Computed values

## wurtzite ZnTe [P6<sub>3</sub>mc, hexagonal], (11-20) surface, slab thickness = 12.8 Å
HSE06@PBE results
calculated smallest direct gap: 2.707 eV
measured: ZnTe (P63mc): optical gap = 3.13 eV (nanostructure, 1.5 nm, (11-20) face, UV-Vis absorption)

## Ga<sub>2</sub>PAs [C2/m, monoclinic], (100) surface, slab thickness = 6.6 Å
HSE06@PBE results
calculated smallest direct gap: 2.274 eV
measured: GaP0.5As0.5 (alloy, F-43m): smallest direct gap = 2.04 eV (polycrystal, 1e+17 carriers per cm³, 300 K, electroreflectance)

## beta-InSe [P63/mmc], sheet, 1 layer
LDA results
calculated smallest direct gap: 1.541 eV
measured: bulk InSe (P63/mmc): band gap = 1.34 eV (single crystal, 17 K, optical absorption edge)

## GeO [P4/nmm, tetragonal], freestanding sheet, layer count 3
rev-vdW-DF2 results
calculated smallest direct gap: 1.430 eV

## Sr2MgH6 [P-3m1]
PBE results
calculated smallest direct gap: 3.146 eV

## CdHgTe2 [P3m1], (11-20) surface, 9.2 Å film
PBE results
calculated smallest direct gap: 1.267 eV

## In<sub>2</sub>SeS [Pmn2<sub>1</sub>, orthorhombic], (100) surface, slab thickness = 8.1 Å
HSE06@PBE results
calculated smallest direct gap: 1.802 eV

## Sn<sub>2</sub>CdO<sub>3</sub> [C2/m, monoclinic]
PBE results
calculated smallest direct gap: 1.659 eV

## Ag<sub>2</sub>BrI [C2/m, monoclinic], (100) surface, slab thickness = 19.2 Å
PBE results
remark: doubtful: the cells may differ in a second way, such as a distortion that only some of them made, so their differences needn't come from the stated change
calculated smallest direct gap: 0.775 eV

## B1 LiF, (110) surface, slab thickness = 9.9 Å
HSE06@PBE results
calculated smallest direct gap: 8.070 eV
measured: bulk LiF (Fm-3m): band gap = 13.6 eV (direct, at zone centre)

## ilmenite-type NbLiO<sub>3</sub> [R-3, rhombohedral], (0001) surface, slab thickness = 4.7 Å
PBE+D2 results
calculated smallest direct gap: 4.127 eV
measured: bulk NbLiO3 (R3c): smallest direct gap = 3.9 eV (single crystal, 298 K, direct transition)

## wurtzite BeTe [P6<sub>3</sub>mc, hexagonal]
HSE06 results
calculated smallest direct gap: 3.483 eV
measured: BeTe (F-43m): smallest direct gap = 4.2 eV

## Sn2PtS3Se3 [Cm]
PBE results
calculated smallest direct gap: 1.228 eV

## ZnSiAsSb [R3m, rhombohedral], (11-20) surface, slab thickness = 4.1 Å
PBE results
calculated smallest direct gap: 0.918 eV

## AlGa<sub>2</sub>As<sub>3</sub> [Imm2, orthorhombic], (010) surface, slab thickness = 6.0 Å
r2SCAN results
calculated smallest direct gap: 0.996 eV

## SnPb<sub>4</sub>S<sub>5</sub> [I4/mmm, tetragonal]
LDA results
remark: doubtful: the gap is so narrow that the bands may be crossed or inverted
calculated smallest direct gap: 0.041 eV

## zincblende GaN, (110) surface, slab thickness = 6.4 Å
PBE0@PBE results
calculated smallest direct gap: 3.435 eV
measured: bulk GaN (zincblende, F-43m): band gap = 3.24 eV (300 K, direct)

## HfGeO4 [I41/a], (001) surface, 10.6 Å film
HSE06@PBE results
calculated smallest direct gap: 5.538 eV

## BiSb<sub>3</sub>Te<sub>6</sub> [Pm, monoclinic]
PBEsol+D3 results
remark: doubtful: the gap is so narrow that the bands may be crossed or inverted
calculated smallest direct gap: 0.018 eV
measured: BiSb3Te6 (alloy, R-3m): band gap = 0.17 eV (FTIR absorption edge)

## TiO<sub>2</sub> [Pnma, orthorhombic], (010) surface, slab thickness = 3.7 Å
HSE06 results
calculated smallest direct gap: 5.111 eV
measured: bulk TiO2 (anatase, I41/amd): smallest direct gap = 3.98 eV (experiment quoted from earlier work)

## cubic diamond (C), (110) surface, H-terminated 8.8 Å slab
HSE06@PBE results
calculated smallest direct gap: 2.841 eV
measured: bulk C (diamond, Fd-3m): smallest direct gap = 7.3 eV (Γ25'v to Γ15c)

## α-AlLiO<sub>2</sub>, (11-20) surface, slab thickness = 7.0 Å
PBE0@PBE results
calculated smallest direct gap: 5.670 eV

## wurtzite CdS, (11-20) surface, slab thickness = 10.5 Å
PBE results
calculated smallest direct gap: 1.708 eV
measured: bulk CdS (wurtzite, P63mc): band gap = 2.5 eV (bulk)

## AlIn<sub>2</sub>Sb<sub>3</sub> [P3m1, trigonal], (11-20) surface, slab thickness = 6.8 Å
PBE results
calculated smallest direct gap: 0.474 eV

## Al<sub>2</sub>BAs<sub>3</sub> [P3m1, trigonal], (11-20) surface, slab thickness = 7.6 Å
PBE results
calculated smallest direct gap: 0.884 eV

## PtNa<sub>2</sub>C<sub>2</sub> [P-3m1, trigonal], (11-20) surface, slab thickness = 4.5 Å
HSE06@PBE results
calculated smallest direct gap: 1.563 eV

## CuLaOS [P4/nmm, tetragonal]
r²SCAN+D4 results
calculated smallest direct gap: 1.990 eV
measured: band gap = 3.1 eV (298 K)

## cristobalite-like GeSe<sub>2</sub> [I-42d, tetragonal], (110) surface, slab thickness = 10.2 Å
HSE06@PBE results
calculated smallest direct gap: 2.329 eV
measured: bulk GeSe2 (P21/c): band gap = 2.5 eV (crystalline)

## LiBiSeTe [Pmn21]
PBEsol results
calculated smallest direct gap: 1.022 eV

## InNaO<sub>2</sub> [R-3m, rhombohedral]
HSE06@PBE results
calculated smallest direct gap: 3.341 eV
measured: band gap = 3.9 eV (powder)

## Sb2Se3 [Pnma], sheet, 3 layers
PBE+D3(BJ) results
calculated smallest direct gap: 0.843 eV
measured: bulk Sb2Se3 (orthorhombic, Pnma): smallest direct gap = 1.17 eV (298 K)

## ZrGeO<sub>4</sub> [I4<sub>1</sub>/a, tetragonal], (001) surface, slab thickness = 10.5 Å
HSE06@PBE results
calculated smallest direct gap: 5.945 eV